## GaAlO3 in R-3
HSE06 results
calculated band gap: 5.9 eV
experiment: GaAlO3 (alloy, R-3c): band gap 6.45 eV (film, XPS energy-loss onset)

## Cd2ZnSSe2(1 0 0) slab in I-4m2, 6.3 Å film
r²SCAN results
calculated band gap: 2.0 eV

## YNbSe4 in P2/m, 2D sheet, 3 layers
LDA results
calculated band gap: 0.0 eV

## MgCd2C3N6 in C2/m
HSE06@PBE results
calculated band gap: 3.6 eV

## TiSnSe4 in Pmn2_1, 2D sheet, 4 layers
rVV10 results
calculated band gap: 0.0 eV

## ordered Ge0.5Si0.5O2(0 1 0) slab in P2_1/c, 8.7 Å film
r²SCAN results
calculated band gap: 3.6 eV

## α-Ga2O3(0001) slab in R-3c, 6.7 Å film
HSE06@PBE results
calculated band gap: 4.8 eV
experiment: bulk Ga2O3 (α, corundum, R-3c): band gap 5.1 eV

## MgSiN2(11-20) slab in P3m1, 9.3 Å film
HSE06@PBE results
calculated band gap: 3.1 eV
experiment: bulk MgSiN2 (wurtzite-type superstructure, orthorhombic, Pna21): band gap 5.6 eV (powder, X-ray absorption and emission spectroscopy)

## In2NAs in P3m1
LAK results
calculated band gap: 0.0 eV

## ordered Hf0.5Zr0.5N in P-6m2
vdW-DF-C09 results
calculated band gap: 0.0 eV

## GaAlS3 in Cc
PBEsol results
calculated band gap: 2.2 eV

## GeBiInTe4 in R3m, 2D sheet, 2 layers
HSEsol results
remark: doubtful: the step to a band edge, which was taken from another method's bands, may not hold here
calculated band gap: 0.0 eV